Calculated properties

compound  space group  case  functional  result  measured
Na2MgSnCl6  R3  -  PBEsol  mass per unit volume 2.691 g/cm3; average nearest-neighbor distance ⟨dNN⟩ 2.585 Å; lattice parameter a 6.856 Å; c-axis lattice parameter 18.26 Å; mean bond length between the Mg site and its 6 nearest neighbours 2.519 Å  -
hexagonal VWSe₂Te₂  P6̄m2  -  rev-vdW-DF2  electronic DOS in a window of about ±0.2 eV centered on the Fermi energy 0.364 states/eV per atom; spin polarization near the Fermi level -7.37 %; largest atomic spin magnetic moment 0.798 Bohr magnetons  -
La2CCl2  P-3m1  -  rVV10  harmonic average of the effective mass of holes over crystal directions 2.071 mₑ; shear modulus (VRH average) 18.65 GPa; Young's modulus (Voigt–Reuss–Hill average) 47.87 GPa; elastic stiffness coefficient c11 91.87 GPa; elastic stiffness coefficient c12 37.52 GPa  -
YFe2N6  P6/mmm  -  LDA  calculated VBM–CBM gap 0.00 eV  -
CdHgZn4Se6  P3m1  -  r²SCAN  mass per unit volume 5.834 g/cm3; average nearest-neighbor distance ⟨dNN⟩ 2.499 Å; lattice parameter a 4.104 Å; c-axis lattice parameter 20.45 Å; mean bond length between the Se site and its 4 nearest neighbours 2.531 Å  -
BaCu6As2  P4/mmm  -  mBEEF  electronic DOS in a window of about ±0.2 eV centered on the Fermi energy 0.297 states/eV per atom  -
Mg3MoO6  C2/m  -  PBEsol  average electron effective mass 1.17 mₑ  -
B2 FeAl  -  -1% axial strain in the [110] direction  HISS  calculated VBM–CBM gap 0.00 eV  unstrained FeAl (Pm-3m): band gap = 0 eV (metallic, no gap)